Calculated properties

compound, space group, case, method, remark, cell volume per atom [A^3/atom], measured
CdNiSnSe4, "I-4, tetragonal", -, r2SCAN+rVV10, not the ground state, 25.9, -
Cu3Cd, "Pm-3m, cubic", -, MS-B86bl, -, 13.5, -
Gd3HfO, "P-4m2, tetragonal", -, HSE12s, -, 23.9, -
HgZn7S6Te2, P3m1, +3% biaxial strain in the (0001) plane, Stillinger-Weber (force field), -, 23.4, -
Al2SnGeSe3S, "Cm, monoclinic", -, OFR2, -, 23.4, -
SrMgScPt2, I-4m2, -, DFT-HSE06, -, 22.5, -
CdHg3Zn2S6, "P3m1, trigonal", -, Stillinger-Weber (force field), -, 23.2, -
Ba4Zr3O10, "I4/mmm, tetragonal", -, vdW-DF-C09, -, 15.5, -
Ti3MoC3N, "R3m, rhombohedral", -, DFT-r2SCAN, -, 10.0, -
Rh2NiAl3, "P4/mmm, tetragonal", -, SevenNet-0 (machine-learned potential), -, 13.1, -
Ba2ZrPbO6, "I4/m, tetragonal", -, PET-MAD-S 1.6 (machine-learned potential), -, 15.3, -
HfTh2O3I6, "Cm, monoclinic", -, rVV10, -, 27.8, -
beta-magnesium silicide, -, biaxially strained by -1.5% in the (110) plane, B3LYP, -, 20.9, unstrained Mg2Si (Fm-3m): volume = 21.22 Å³/atom (diffraction)
MoIr, "P-6m2, hexagonal", -, DFT-r2SCAN, -, 14.7, MoIr (Pmma): volume = 14.64 Å³/atom (diffraction)
Pd2Cu2Sn, I4mm, -, vdW-DF-cx, -, 14.9, -
Ag2HgZrTe4, I-42m, -, N12, -, 33.4, -